Computed values

Formula, Symmetry, Case, expt., Theory, Remark, Result
BaSbAs, "Amm2, No. 38", under 4.5 GPa, -, r2SCAN+SOC, doubtful, D(E) averaged from about 0.2 eV below to about 0.2 eV above EF 0.257 states/eV per atom
Hf₂Nb₃Pt, "R3̄m, No. 166", -, -, PET-OMAD-S (machine-learned potential), -, volume per atom 19 Å3/atom
ordered Sn₀.₂Si₀.₄Ge₀.₄, "Cm, No. 8", -, -, DFT (r2SCAN), -, lattice parameter a 13.48 Å; lattice constant b 4.062 Å; lattice constant c 9.954 Å; volumetric mass density 4.472 g/cc; nearest-neighbor distance averaged over all atoms 2.438 Å; lattice angle β of the conventional cell 119.3 deg
Sr2Cd2In6O12Te, Fmm2, -, -, DFT-PBEsol, -, bulk modulus B0 62 GPa
PdNiCuIn, I-4m2, -, -, HSE12, -, volume per atom 14 Å3/atom
PbSe₂, "Pa3̄, No. 205", -, -, DFT (r2SCAN), -, volume per atom 31 Å3/atom
LiBrF₂, "R3̄m, No. 166", -, -, hybrid DFT (HSE06), -, computed Eg 2.5 eV
ZrNb₃C₂N₂, "P3m1, No. 156", -, -, BEEF-vdW, -, volume per atom 12 Å3/atom
Ni₇Ge, "Fm3̄m, No. 225", "(001) biaxial strain, ε∥ = +3.6%, ε⊥ = 0", -, r2SCAN+rVV10, -, magnetic moment per atom 0.5 Bohr magnetons per atom
ordered Mg₀.₇₅Hg₀.₂₅S₀.₅Se₀.₂₅Te₀.₂₅, "Cm, No. 8", -, -, hybrid DFT (HSE06), -, enthalpy of formation -1.1 eV per atom
rock-salt ScSe, -, ε_biax = +2% in the (001) plane, -, DFT (LDA), -, D(E) averaged from about 0.2 eV below to about 0.2 eV above EF 0.611 states/eV per atom; mean Fermi velocity ⟨vF⟩ 6.468 10⁵ m/s; E_strained − E_unstrained 11.58 meV atom⁻¹; mean in-plane normal stress in the tension-positive convention 4.707 GPa
Sc₂NbB₆, "P6/mmm, No. 191", -, -, hybrid DFT (HSE06), doubtful: it includes the strain energy of another functional's geometry, enthalpy of formation -1.0 eV per atom
Ga₆N₅As, "P31m, No. 157", -, -, DFT (r2SCAN), -, min. optical phonon freq. at Γ (imag. as negative) 117.2 cm-1; orientation-averaged phonon thermal conductivity at 300 K 52.34 W/(m K); 300 K lattice thermal conductivity (LTC) transverse to the c axis 50.45 W/(m K); phonon thermal conductivity along the c-axis at 300 K 56.13 W/(m K); average lattice thermal conductivity of the isotopically pure crystal at 300 K 55.12 W/(m K)
W₅NbAl₂, "P4̄m2, No. 115", -, -, r2SCAN+SOC, -, volume per atom 16 Å3/atom
NiGe₂, "Pnnm, No. 58", -, -, DFT-PBEsol, -, volume per atom 15 Å3/atom
IrSiTe, "P2₁/c, No. 14", -, -, AM05, -, enthalpy of formation -0.5 eV per atom
HfNb3Zn4, I4/mmm, -, -, DFT-PBEsol, -, volume per atom 16 Å3/atom
ordered Mg₀.₂₅Zn₀.₇₅O, "P4̄3m, No. 215", -, -, DFT (r2SCAN), -, min. optical phonon freq. at Γ (imag. as negative) 134.8 cm-1; orientation-averaged phonon thermal conductivity at 300 K 34.73 W/(m K); average lattice thermal conductivity of the isotopically pure crystal at 300 K 37.70 W/(m K)
Co2FeAl, P4/mmm, -, -, DFT (r2SCAN), without LO-TO splitting, ω_max(Γ) 379 cm-1
VCl2, C2/m, +4.5% shear strain between [010] and [001], -, DFT (LDA), -, highest spin magnetic moment among all atomic sites 2.353 μB; highest Γ-point phonon frequency of the simulation cell 351.3 cm-1; E_strained − E_unstrained 1.476 meV atom⁻¹; τ_shear 0.565 GPa
PtSSe, "R3̄m, No. 166", -, -, DFT (LDA), -, volume per atom 19 Å3/atom
BN, "P6̄m2, No. 187", -1.5% uniaxial deformation along [11̄00], "unstrained BN (hexagonal, AA' stacking, P63/mmc): highest zone-centre phonon 1366 cm⁻¹ (Raman spectroscopy)", rVV10, without LO-TO splitting, ω_max(Γ) 1373 cm-1
MgCdO2, Pmmn, -, -, HSEsol, -, computed Eg 2.4 eV
Pb6SSe5, C2/m, "+1% biaxial strain in the (100) plane, other dimensions held", -, DFT (r2SCAN), -, E_strained − E_unstrained 2.068 meV atom⁻¹; mean in-plane normal stress in the tension-positive convention 1.120 GPa
wurtzite AlSb, -, "(0001) biaxial strain, ε∥ = +1.5%, ε⊥ = 0", unstrained AlSb (F-43m): smallest direct gap 2.2 eV, DFT-PBEsol, -, computed minimum direct band gap 0.786 eV
KAlO₃, "P4mm, No. 99", -, -, SevenNet-0 (machine-learned potential), -, enthalpy of formation -1.7 eV per atom
BaSiTeO₆, "P6̄c2, No. 188", -, -, DFT (r2SCAN), -, enthalpy of formation -2.3 eV per atom
TiPt₂Ni, "I4̄m2, No. 119", -, -, DFT (LDA), -, D(E) averaged from about 0.2 eV below to about 0.2 eV above EF 0.728 states/eV per atom; mean Fermi velocity ⟨vF⟩ 2.519 10⁵ m/s
Rh₂PdSn, "I4/mmm, No. 139", -, -, PET-MAD-S 1.6 (machine-learned potential), without LO-TO splitting, ω_max(Γ) 223 cm-1
ZrIrCoAl, "F4̄3m, No. 216", -, -, DFT-PBEsol, -, D(E) averaged from about 0.2 eV below to about 0.2 eV above EF 0.378 states/eV per atom; mean Fermi velocity ⟨vF⟩ 3.631 10⁵ m/s; spin polarisation in the vicinity of the Fermi level 59.33 %; polycrystalline shear modulus in the Voigt-Reuss-Hill approximation 76.45 GPa; Young's modulus (Voigt–Reuss–Hill average) 203.3 GPa; elastic constant C11 271.9 GPa
TiZrCu, "I4mm, No. 107", -, -, MACE-MPA-0 (machine-learned potential), -, enthalpy of formation -0.1 eV per atom
TaRuNiCu, "Pmmm, No. 47", -, -, PET-OMat-S (machine-learned potential), without LO-TO splitting, ω_max(Γ) 252 cm-1